DFT results

With r2SCAN+rVV10, we obtain for KFeF₄ (Cmcm) an atomic volume of 14.9 Å^3/atom. In experiments on KFeF4 (Pmn21), the volume is 15.11 Å³/atom (diffraction).
Calculations on K₂NaAlH₆ (Fm3̄m) (gap: HSE06, wavelength: 589, thickness: 500) with r2SCAN with independent particles and HSE06's gap, where absorption reaches 1 per μm (remark: by direct transitions alone, 1.71 eV above the indirect gap) yield an optical absorption edge taken at α = 1 μm⁻¹ of 5.21 eV.
With PBE, we obtain for Ti₂FeBe (Fm3̄m) a ρ_calc of 5.15 g/cm^3, a crystal binding energy relative to isolated atoms of 5.03 eV atom⁻¹ and a D(EF) of 0.53 per eV per atom.
Calculations on CsCuCrSe₃ (Cmcm) with PBE yield a maximum local magnetic moment of 2.71 Bohr magnetons, a saturation magnetisation μ_0M_s of 0.18 T, an absolute DOS spin polarization at EF of 65 % and an E(lowest non-FM order) − E(FM) of 2 meV per magnetic atom.
Calculations on V6SeS11 (Pm) with r2SCAN+rVV10 (remark: the magnetic order is undecided) yield a maximum local magnetic moment of 0.93 Bohr magnetons, a saturation magnetisation μ_0M_s of 0.00 T and an E(lowest non-FM order) − E(FM) of -1 meV per magnetic atom.
With HSE06, we obtain for K₂PtO₂ (Immm) a magnetic moment per atom of 0.00 μB/atom.
With DD-r2SCANH with spin-orbit coupling, we obtain for SnBrCl (Pnma) a difference between the lowest direct and fundamental band gaps (E_dir − Eg) in DD-r2SCANH of 0.00 eV.
Calculations on (C₆O₂Br₄)(Cl₂) (P2₁/c) with r2SCAN+D4 yield a formation energy of -0.04 eV atom⁻¹.